r2SCAN meta-GGA gives interstitial nitrogen in yttrium iridium oxide Y3IrO [Cmcm, No. 63] a M_tot(host cell + one N atom) − M_tot(host cell) of 0.00 μ_B.

r²SCAN+U predicts that C2/c FeSiO3 clinopyroxene has a largest site-resolved magnetic moment of 3.51 μ_B, a magnetization of 0.00 T and an energy of the lowest non-ferromagnetic order relative to the ferromagnetic state of -1 meV per magnetic atom.

r2SCAN meta-GGA gives BaAl2O4 [Pnma] a formation energy of -3.01 eV per atom. In the lab, BaAl2O4 (P63) shows a formation enthalpy of -2324 kJ/mol (298 K, Kubaschewski's thermochemical tables).

r²SCAN+rVV10 gives Mg2Hg3Se5 [I-4m2] a formation energy of -0.71 eV per atom.

r2SCAN meta-GGA gives the barium strontium boride Ba2SrB18 [P4/mmm, No. 123] a density of 4.04 g/cc, an energy relative to the most stable decomposition products of 2 meV per atom, an atomization energy per atom of 6.10 eV per atom and an electronic density of states at the Fermi level N(E_F) of 0.01 per eV per atom.

derived from HSE06, and from the study of doping limits (r²SCAN+rVV10, against HSE06's band edges) gives the tantalum palladium sulfide Ta2PdS6 [C2/m, No. 12] an energy difference between the n-type and p-type doping limits of 1.63 eV.

r2SCAN meta-GGA gives the (1 1 1) face of Pr-Sn compound Pr3Sn [Pm-3m, No. 221] (remark: on (111), next to Pr) an activation barrier E_a for NH3(ads) dissociation calculated with the r2SCAN functional of 0.85 eV, a r2SCAN activation energy for NH3 dissociation from the gas phase of 0.09 eV, a final-state energy for NH3 dissociation onto adjacent sites (r2SCAN) of -1.73 eV and a transition-state energy E_TS for dissociative adsorption of NH3 (r²SCAN) of 0.088 eV.

r2SCAN meta-GGA predicts that the Co-Ga compound Co6Ga19 [C2/m, No. 12] has a formation energy of -0.12 eV per atom.

r2SCAN meta-GGA gives the (0001) face of Ti-Mn compound Ti5Mn7 [P-3m1, No. 164] a WF of 3.34 eV.

HSE06 hybrid DFT gives Cu4Rh3Sb(SO4)8 [C2/m] a theoretical energy gap including spin-orbit interaction of 1.77 eV, a density of 3.64 g/cc and an energy relative to the most stable decomposition products of 68 meV per atom.

r2SCAN meta-GGA gives CoGa2F9 [C2/m] a volume per atom of 13.5 Å^3/atom.

rev-vdW-DF2 gives SbSe2 [C2/m, No. 12] a formation energy of -0.21 eV per atom.

r2SCAN meta-GGA predicts that the mercury telluride HgTe [F-43m, No. 216] has a density of 7.68 g/cc, an energy relative to the most stable decomposition products of -194 meV per atom, an atomization energy per atom of 1.57 eV per atom and an electronic density of states at the Fermi level N(E_F) of 0.01 per eV per atom. Measurements on HgTe (F-43m) find a density of 8.12 g/cm³ (zincblende, calculated from unit cell) and a cohesive energy of 295 kJ/mol (heats of formation).

r2SCAN meta-GGA gives the (104) surface of BaCaMg2P2F2 [P4/nmm] an ionization potential (IP) of 3.73 eV.

r2SCAN meta-GGA gives the potassium manganese chromium oxide K3MnCrO8 [R3m, No. 160] a compression modulus of 31 GPa.

r2SCAN meta-GGA gives the (0001) face of lanthanum lutetium oxide LaLuO2 [R-3m, No. 166] a WF of 3.14 eV.